Simulation summary

## LuAgSn [P-62m]
WC results
density of states within about 0.4 eV of the Fermi energy: 0.197 states/eV per atom

## TiV5Sb2 [P-4m2], neutral hydrogen interstitial defect, 32 atoms per supercell
r2SCAN+SOC results
density of states within about 0.4 eV of the Fermi energy: 0.894 states/eV per atom

## LaCoNiAs2 [Cmme], Si substituting for As (4-fold site), 1 in 12
r2SCAN+SOC results
density of states within about 0.4 eV of the Fermi energy: 0.601 states/eV per atom

## Pd5Sn7 [I4mm]
SCAN results
density of states within about 0.4 eV of the Fermi energy: 0.350 states/eV per atom

## YRh4Ga6 [P-6m2]
optPBE-vdW results
density of states within about 0.4 eV of the Fermi energy: 0.406 states/eV per atom

## LaPdCuSn2 [Cmme]
GGA-PBEsol results
density of states within about 0.4 eV of the Fermi energy: 0.450 states/eV per atom

## VNi2Ga [P63/mmc], neutral Ga vacancy, 32-atom cell
GGA-PBEsol results
density of states within about 0.4 eV of the Fermi energy: 0.836 states/eV per atom

## Ca2Cu3InGa4 [P-4m2], lead-on-indium substitution, 1-in-4 replacement
optPBE-vdW results
density of states within about 0.4 eV of the Fermi energy: 0.383 states/eV per atom

## Co5Pt2Ni [R3m]
AM05 results
density of states within about 0.4 eV of the Fermi energy: 1.218 states/eV per atom
spin polarization around the Fermi energy: -62.47 %
largest local spin magnetic moment μ_spin: 1.817 μ_B

## CoAu2In2 [P3m1], lithium-on-gold substitution (11-fold site), 1-in-12 replacement
GGA-PBEsol results
density of states within about 0.4 eV of the Fermi energy: 0.764 states/eV per atom
largest local spin magnetic moment μ_spin: 1.085 μ_B

## MgScRhPt [F-43m], neutral Sc-on-Rh antisite, 32-atom cell
HSE results
density of states within about 0.4 eV of the Fermi energy: 0.289 states/eV per atom

## NbS2, phosphorus-on-sulfur substitution in a sheet, 1-in-24 replacement
HSE results
density of states within about 0.4 eV of the Fermi energy: 0.208 states/eV per atom

## Fe2TlSnO6 [R3], manganese-on-iron substitution (site 2 of 2), 1-in-8 replacement
r²SCAN results
remark: doubtful: the cells may differ in a second way, such as a distortion that only some of them made, so their differences needn't come from the stated change
density of states within about 0.4 eV of the Fermi energy: 0.327 states/eV per atom
spin polarization around the Fermi energy: -9.74 %
total spin moment ms of the cell: 0.563 μ_B

## Ba2Pd3Ga4Sn [C222], zinc-on-gallium substitution (site 1 of 3), 1-in-12 replacement
r²SCAN results
remark: doubtful: a reported test of magnetic order or of stability may not show what is said of it
density of states within about 0.4 eV of the Fermi energy: 0.484 states/eV per atom

## Cu9GaAl2 [P4/mmm], silicon-on-aluminum substitution, 1-in-8 replacement
r²SCAN results
density of states within about 0.4 eV of the Fermi energy: 0.277 states/eV per atom

## AgTeF6 [Fm-3m]
PBEsol+D3(BJ) results
density of states within about 0.4 eV of the Fermi energy: 0.160 states/eV per atom

## NbO [Pm-3m]
r2SCAN+rVV10 results
density of states within about 0.4 eV of the Fermi energy: 0.367 states/eV per atom

## Sc3P2 [Pnma]
HSE12s+SOC results
density of states within about 0.4 eV of the Fermi energy: 0.499 states/eV per atom

## Fe2AlSi [P4/mmm], copper-on-iron substitution, 1-in-16 replacement
SOGGA results
density of states within about 0.4 eV of the Fermi energy: 0.754 states/eV per atom

## WMoP2Sb2 [Cm], tellurium-on-antimony substitution (next to 1 Mo, 1 P and 2 W), doped with 25% tellurium
revTPSS results
density of states within about 0.4 eV of the Fermi energy: 0.373 states/eV per atom

## ZrRuAl [P31m], zinc-on-aluminum substitution, 1-in-9 replacement
optB88-vdW results
density of states within about 0.4 eV of the Fermi energy: 0.700 states/eV per atom

## Ti4VPd3 [P4/mmm], neutral palladium monovacancy (site 2 of 2), 32 atoms per supercell
r²SCAN results
density of states within about 0.4 eV of the Fermi energy: 1.109 states/eV per atom

## In4Bi3 [R-3], neutral carbon interstitial defect, 28 atoms per supercell
HSE results
density of states within about 0.4 eV of the Fermi energy: 0.397 states/eV per atom

## Sr2Mg2GaSn [Pmc2_1]
HSEsol results
density of states within about 0.4 eV of the Fermi energy: 0.363 states/eV per atom

## MgV2O4 [Imma]
r²SCAN results
density of states within about 0.4 eV of the Fermi energy: 0.343 states/eV per atom
spin polarization around the Fermi energy: 99.99 %
largest local spin magnetic moment μ_spin: 1.822 μ_B
experiment: MgV2O4 (tetragonally distorted spinel, I-4m2): ordered moment 0.47 μB (for V, neutron diffraction)

## ZnSn2 [Fm-3m], neutral native tin interstitial, 24 atoms per supercell
r²SCAN results
remark: doubtful
density of states within about 0.4 eV of the Fermi energy: 0.449 states/eV per atom

## Sc8Ag4LiMg2Cu [Imm2]
r²SCAN results
density of states within about 0.4 eV of the Fermi energy: 0.892 states/eV per atom
formation energy referenced to the Amm2 phases of Sc4Ag2MgCu and Sc4Ag2LiMg: 0.730 meV per atom

## HfAlC2 [P4/mmm], neutral aluminum-on-hafnium antisite defect, 32 atoms per supercell
optB88-vdW results
density of states within about 0.4 eV of the Fermi energy: 0.522 states/eV per atom

## RhCu2Al3 [P4/mmm]
HSE results
density of states within about 0.4 eV of the Fermi energy: 0.275 states/eV per atom

## ScZrP2 [P4/mmm]
r²SCAN results
density of states within about 0.4 eV of the Fermi energy: 0.317 states/eV per atom

## MgAgSe2O6 [C2/m], bismuth-on-selenium substitution, 1-in-6 replacement
r2SCAN+D3(BJ) results
remark: doubtful: the average over energy may be far from the value at the Fermi level itself, and can even change the other way
density of states within about 0.4 eV of the Fermi energy: 0.265 states/eV per atom

## AuAg2 [Fddd], gallium-on-gold substitution, 1-in-8 replacement
HISS results
density of states within about 0.4 eV of the Fermi energy: 0.227 states/eV per atom